Computed values

## Cu1 Hf1 in P4/nmm
r2SCAN+rVV10 results
average DOS within approximately ±0.2 eV of the Fermi level: 0.506 states/eV per atom
Fermi velocity averaged over the Fermi surface: 4.910 10⁵ m/s

## Re1 S3 Ta1 Te1 in P3m1
optB86b-vdW results
formation energy per atom: -0.55 eV atom⁻¹

## Au3 In1 Sc4 in R-3m, +2% biaxial strain in (10-10), no Poisson relaxation
r2SCAN+SOC results
average DOS within approximately ±0.2 eV of the Fermi level: 0.683 states/eV per atom
E(ε) − E(0): 10.96 meV atom⁻¹
⟨σ_∥⟩ (tension positive): 4.143 GPa

## TaIrGe in F-43m, -2% biaxial strain in the (110) plane
PET-MAD-S 1.6 (machine-learned potential) results
atomic volume: 17.6 Å3/atom

## ilmenite-type zinc metastannate
evGW@r2SCAN results
calculated minimum vertical band gap: 4.215 eV
measured: band gap 3.7 eV (powder, optical absorption)

## GaAl2PAs2 in Immm
PBEsol results
average DOS within approximately ±0.2 eV of the Fermi level: 0.409 states/eV per atom
Hill shear modulus: 36.06 GPa
modulus of elasticity (Hill average): 95.68 GPa
Poisson's ratio (Voigt–Reuss–Hill average): 0.327
v_L (polycrystal): 5.403 km s⁻¹
polycrystalline transverse sound velocity: 2.742 km s⁻¹

## Ba2SrCaS4 in Cmmm
SevenNet-l3i5 (machine-learned potential) results
bulk elastic modulus: 46 GPa

## As1 Ge2 Mg2 P3 in C2
LDA results
formation energy per atom: -0.28 eV atom⁻¹

## wurtzite gallium(III) phosphide, +3.6% biaxial strain in (10-10), no Poisson relaxation
r2SCAN results
E(ε) − E(0): 32.49 meV atom⁻¹
⟨σ_∥⟩ (tension positive): 6.733 GPa

## Ag2 Al1 Ga1 S1 Se3 in P1
PBEsol results
atomic volume: 23.2 Å3/atom

## Al1 La1 Mg1 Y1 in F-43m
MACE-MPA-0 (machine-learned potential) results
v_L (polycrystal): 4.581 km s⁻¹
polycrystalline transverse sound velocity: 2.662 km s⁻¹
Debye temperature (elastic): 293.2 K

## Bi2 S3 Sb1 Sc6 in C2/m, -0.8% strain applied along the [010] axis
r2SCAN results
atomic volume: 21.6 Å3/atom

## Bi4 P2 S3 in P-3m1
rVV10 results
formation energy per atom: -0.22 eV atom⁻¹

## Cd2 Cs2 S1 Se2 in C2/m, (100) in-plane biaxial strain of -1%
PBEsol results
atomic volume: 32.2 Å3/atom

## Ca1 Cu1 O2 in P4/mmm, (100) in-plane biaxial strain of +1%
PBEsol+DMFT results
max. long-lived d moment (PM state): 0.245 μ_B
maximum short-time (τ = 0) d-shell moment: 0.794 μ_B
mass enhancement m*/m: 2.124

## Ag2 Cs4 Nb1 Se8 Ta1 in F222
N12 results
atomic volume: 36.0 Å3/atom